HSE06 run on BaSi2O4S (space group F-43m, cubic) finished: energy of formation = -2.37 eV/atom
r2SCAN run on Np2Mo3Si4 (space group P21/c, monoclinic) finished: energy of formation = -0.56 eV/atom
r2SCAN run on Rb5TlO4 (space group Pmmn, orthorhombic) finished: energy of formation = -1.17 eV/atom
r2SCAN run on La5Ge3C (space group P63/mcm, hexagonal) finished: energy of formation = -0.73 eV/atom
r2SCAN run on NbCoGeH (space group P4/nmm) finished: energy of formation = -0.22 eV/atom
PBE run on La3Pt4Zn4 (space group Immm, orthorhombic) finished: energy of formation = -0.88 eV/atom
r2SCAN run on U2Hf3Ga3 (space group P63/mcm, hexagonal) finished: energy of formation = -0.28 eV/atom
r²SCAN+U run on Cr3GeO6 (space group R-3, rhombohedral) finished: energy of formation = -2.19 eV/atom
r2SCAN run on Ra2ScNbO6 (space group R-3m, rhombohedral) finished: energy of formation = -3.27 eV/atom
r²SCAN+U run on Ni2HfO4 (space group Fd-3m, cubic) finished: energy of formation = -2.25 eV/atom
r²SCAN+rVV10 run on GaAsO3 (space group P-31c) finished: energy of formation = -1.70 eV/atom
r²SCAN+rVV10 run on Cs4Fe2O3S2 (space group P-3m1, trigonal) finished: energy of formation = -1.56 eV/atom
PBE run on Na2CdSn (space group P63/mmc, hexagonal) finished: energy of formation = -0.22 eV/atom
r2SCAN run on ZrBeSi (space group Pnma, orthorhombic) finished: energy of formation = -0.68 eV/atom
r²SCAN+U run on Al2MoF9 (space group P-3m1, trigonal) finished: energy of formation = -3.49 eV/atom
HSE06+D3 run on ZrTiS4 (space group P2/m) finished: energy of formation = -1.58 eV/atom
r2SCAN run on Li3Mg8Si4 (space group Pm-3m, cubic) finished: energy of formation = -0.06 eV/atom
r2SCAN run on Li5PrO4 (space group C2/m) finished: energy of formation = -2.29 eV/atom
r²SCAN+rVV10 run on SrEuS2 (space group P4/mmm, tetragonal) finished: energy of formation = -2.47 eV/atom
r²SCAN+rVV10 run on Ag3SbS3 (space group R3, rhombohedral) finished: energy of formation = -0.09 eV/atom; vs observed: Ag3SbS3 (R3c): formation enthalpy = -141 kJ/mol, or -0.209 eV per atom (at 298 K, by electromotive force measurements)
r²SCAN+rVV10 run on PdSeCl (space group P-1, triclinic) finished: energy of formation = -0.48 eV/atom
r2SCAN run on KI (space group P63/mmc), no spin finished: energy of formation = -1.69 eV/atom; vs observed: KI (Fm-3m): formation enthalpy = -327.9 kJ/mol (298 K)
PBE run on FeB-type MnB (space group Pnma) finished: energy of formation = -0.48 eV/atom; vs observed: formation enthalpy = -75.31 kJ/mol (298 K)
PBE run on EuCoGe3 (space group I4mm, tetragonal) finished: energy of formation = -0.51 eV/atom